Q: What does GGA-PBEsol give for NbTiO₄ in I4̄m2 (+1.2% biaxial strain in the (001) plane)?
A: The lattice constant a is 3.948 Å, the lattice constant c is 9.364 Å, the density is 4.660 g/cm³, the mean distance to the nearest neighbour is 2.002 Å, the shortest distance from O to its first shell of neighbours is 2.002 Å and the longest distance from O to its first shell of neighbours is 2.004 Å.

Q: What does GGA-PBE give for YTe (yttrium monotelluride) in P6̄m2?
A: The lattice constant a is 4.110 Å, the lattice constant c is 4.046 Å, the density is 6.075 g/cm³, the mean distance to the nearest neighbour is 3.118 Å and the shortest distance from Y to another atom is 3.118 Å.

Task: estimate the rev-vdW-DF2 result for Pb₃MgO₄ in I4mm.
Answer: lattice constant a 5.693 Å, density 7.565 g/cm³, mean distance to the nearest neighbour 2.135 Å, shortest distance from Pb to its first shell of neighbours 2.340 Å and longest distance from Pb to its first shell of neighbours 2.347 Å

Task: estimate the GGA-PBE result for Na4Au2SbAs in Amm2 (+1.5% biaxial strain in the (100) plane).
Answer: lattice constant a 5.880 Å, lattice constant b 9.297 Å, lattice constant c 7.424 Å, density 5.586 g/cm³, mean distance to the nearest neighbour 2.856 Å and shortest distance from Au to its first shell of neighbours 2.533 Å

Task: estimate the GGA-PBE result for aktashite (Hg₃Cu₆As₄S₁₂).
Answer: lattice constant a 13.95 Å, lattice constant c 9.459 Å, density 5.210 g/cm³, mean distance to the nearest neighbour 2.344 Å, shortest distance from S to its first shell of neighbours 2.292 Å and longest distance from S to its first shell of neighbours 2.622 Å
Experiment gives Hg3Cu6As4S12 (R3) a = 13.73, c = 9.329 Å (diffraction) and a density of 5.5 g/cm³ (aktashite).

Q: What does PBE+U give for Fe₃LiRb₂F₁₂ in C2/m?
A: The lattice constant a is 12.60 Å, the lattice constant b is 7.456 Å, the lattice constant c is 7.326 Å and the β of the conventional cell is 124.0 °.

Task: estimate the GGA-PBE result for S (elemental sulfur) in Pm3̄m (+1% uniaxial strain along [111]) (remark: doubtful: the k-mesh, or the interpolation on it, may be too coarse).
Answer: lattice constant a 2.577 Å, density 3.112 g/cm³, mean distance to the nearest neighbour 2.577 Å, shortest distance from S to its first shell of neighbours 2.577 Å, longest distance from S to its first shell of neighbours 2.577 Å and mean transverse strain -0.532 %
In the lab, unstrained S (rhombic α, Fddd) shows a density of 2.07 g/cm³ (293 K).

Task: estimate the GGA-PBEsol result for AlGa₂InSe₆ in R3.
Answer: lattice constant a 6.573 Å, lattice constant c 17.68 Å, density 5.685 g/cm³, mean distance to the nearest neighbour 2.550 Å, shortest distance from Se to its first shell of neighbours 2.530 Å and longest distance from Se to its first shell of neighbours 2.801 Å